Computed values

1. rhombohedral InBiF6 (space group R-3): PET-MAD-S 1.6 (machine-learned potential) cell volume per atom 16 Å³/atom
2. Cd3Zn4SSe6 (space group Cm), -0.75% uniaxial strain along [010]: DFT (r2SCAN) cell volume per atom 25 Å³/atom
3. triclinic C15H10O2 (space group P-1), pressure: 3 GPa: PET-OMAD-S+D3(BJ) (machine-learned potential) cell volume per atom 8 Å³/atom [measured: C15H10O2 (P-1) at ambient pressure: volume 9.78 Å³/atom (296 K, diffraction)]
4. hexagonal AlB2As3 (space group P63mc): MACE-MPA-0 (machine-learned potential) cell volume per atom 17 Å³/atom
5. hexagonal cadmium oxide (space group P63mc): hybrid DFT (HSE06) cell volume per atom 17 Å³/atom [measured: CdO (Fm-3m): volume 12.94 Å³/atom (diffraction)]
6. FeCoNi4 (space group P21/m): DFT (PBEsol) cell volume per atom 11 Å³/atom
7. monoclinic Al4CuRh (space group C2/m): r2SCAN+rVV10 cell volume per atom 14 Å³/atom
8. Ni6In2BiSb (space group P-6m2): DFT (r2SCAN) cell volume per atom 16 Å³/atom
9. rhombohedral Nb3Sb2 (space group R-3m), pressure: 1 GPa: DFT (r2SCAN) cell volume per atom 21 Å³/atom
10. orthorhombic Al2Cr3B2 (space group Cmmm), (001) in-plane biaxial strain of +1%: DFT (r2SCAN) (remark: not the ground state) cell volume per atom 11 Å³/atom
11. tetragonal CuRh5Fe2 (space group I4/mmm): BEEF-vdW cell volume per atom 14 Å³/atom
12. hexagonal BaKSb (space group P-62m): hybrid DFT (HSE06) cell volume per atom 41 Å³/atom
13. Na2InAlTe4 (space group I-4): DFT (r2SCAN) cell volume per atom 36 Å³/atom
14. monoclinic Ni5Co (space group P2/m): MEAM (force field) cell volume per atom 11 Å³/atom
15. tetragonal Cs2TeO2F4 (space group I4/mmm), pressure: 1 GPa: SevenNet-0 (machine-learned potential) cell volume per atom 22 Å³/atom
16. Zn6Te5S (space group I222): DFT (PBEsol) cell volume per atom 24 Å³/atom
17. Ag4La3SbO4S4 (space group I4mm): DFT (r2SCAN) cell volume per atom 18 Å³/atom
18. bismuth-I, (10-10) in-plane biaxial strain of -1%: DFT (PBEsol) cell volume per atom 34 Å³/atom [measured: unstrained Bi (R-3m): volume 34.99 Å³/atom (4 K, diffraction)]
19. tetragonal GaNi9Ge2 (space group I4/mmm), ordered I4/mmm structure with 67% unlike-atom pairs: DFT (PBEsol) cell volume per atom 11 Å³/atom
20. hexagonal dinickel germanide (space group P63/mmc): DFT (r2SCAN) cell volume per atom 12 Å³/atom
21. In3Al2PSb4 (space group C2), +1.5% biaxial strain in the (001) plane: PET-OMAD-S (machine-learned potential) cell volume per atom 31 Å³/atom
22. monoclinic Sn4AgAuCuCo (space group Cm): DFT (PBEsol) cell volume per atom 20 Å³/atom
23. monoclinic InAuGeSe2S2 (space group C2), +0.8% axial strain in the [100] direction: hybrid DFT (HSE06) cell volume per atom 25 Å³/atom
24. rhombohedral Ga2Ti5N3 (space group R-3m), pressure: 4 GPa: DFT (PBEsol) cell volume per atom 12 Å³/atom